Simulation summary

SrSnAs (Cmcm) by DFT-PBEsol -> formation energy from the elements -0.6 eV per atom
BiRb2SbO4 (C2, monoclinic), +1.5% uniaxial deformation along [100] by optPBE-vdW -> calculated lowest direct bandgap 1.989 eV
GdTaO4 (P2/c), +3% shear strain between [010] and [100] by DFT-HSE06 -> calculated VBM–CBM gap 5.7 eV
BiNaF6 (P312, trigonal) by RPA@r2SCAN (remark: doubtful: it includes the strain energy of another functional's geometry) -> formation energy from the elements -2.2 eV per atom
ZrTe2S6 (C2/m, monoclinic) by r2SCAN+D3(BJ) (remark: without LO-TO splitting) -> highest Γ-point phonon frequency 314 cm-1
RuB (P63/mmc, hexagonal) by PBEsol+DMFT -> max. long-lived d moment (PM state) 0.053 Bohr magnetons, largest instantaneous d-electron local moment 1.505 Bohr magnetons, quasiparticle mass renormalisation 1.144
Sn2GeSi2 (R-3m, rhombohedral) by DFT (LDA) -> atomic volume 25 Å³ per atom
SnSiO4 (P63, hexagonal) by r2SCAN+D3(BJ) -> hole effective mass mh* harmonically averaged over directions 2.993 m_0, maximum phonon frequency at Γ (simulation cell) 1161 cm-1
TaInO4 (Cmmm, orthorhombic), sheared by +4.5% between the [010] and [100] axes by DFT-PBEsol -> energy relative to the unstrained structure 2.077 meV/atom, shear stress 1.216 GPa
FePt3 (P4/mmm) by DFT (LDA) -> atomic volume 14 Å³ per atom [experiment: FePt3 (Pm-3m): volume = 14.42 Å³/atom (diffraction)]
ZnAg2GeS3Te (Cm, monoclinic) by DFT-HSE06 -> calculated VBM–CBM gap 1.1 eV
ZnIr2Hf (P4/mmm, tetragonal) by DFT-HSE06 -> lowest q = 0 optical phonon frequency ν_opt (minus sign if imaginary) 125.3 cm-1
ScYF6 (Fm-3m, cubic) by DFT-PBEsol (remark: doubtful) -> average electron effective mass 1.90 m_0
HfSi5C6 (R3, rhombohedral), (0001) biaxial strain, ε = +3% by evGW@r2SCAN -> calculated VBM–CBM gap 2.2 eV
NiIn2 (I4/mcm) by DFT-PBEsol -> lowest q = 0 optical phonon frequency ν_opt (minus sign if imaginary) 87.90 cm-1
Pt3Zr3GeSi2 (Imm2, orthorhombic) by DFT-PBEsol (remark: doubtful) -> average electron effective mass 1.13 m_0
Hg3S2Se (C2/c) by rev-vdW-DF2 -> lowest q = 0 optical phonon frequency ν_opt (minus sign if imaginary) -25.22 cm-1
InGaYLa (F-43m, cubic) by DFT-PBEsol -> resistivity ρ at 300 K 31 uOhm cm
HfTiS4 (P-3m1), +3.6% biaxial strain in the (0001) plane by r2SCAN0 -> calculated VBM–CBM gap 1.9 eV
ThO2 (Fm-3m, cubic), at a pressure of 9 GPa by DFT-HSE06 -> calculated lowest direct bandgap 6.306 eV [experiment: ThO2 (Fm-3m) at ambient pressure: band gap = 5.75 eV]
Cd4SbAsBr2 (I-4, tetragonal), fixed Cd4SbAsI2 cell by DFT-HSE06 (remark: without LO-TO splitting) -> highest Γ-point phonon frequency 218 cm-1
PtY2Si (Amm2, orthorhombic) by mBEEF -> formation energy from the elements -1.1 eV per atom
MgBaOPo (P63mc, hexagonal), (0001) biaxial strain, ε = +1% by HISS+SOC -> calculated lowest direct bandgap 2.106 eV, energy relative to the unstrained structure 1.535 meV/atom, mean in-plane normal stress in the tension-positive convention 0.852 GPa
AgKF2 (R-3m, rhombohedral) by r2SCAN+D4 (remark: doubtful: it includes the strain energy of another functional's geometry) -> formation energy from the elements -2.0 eV per atom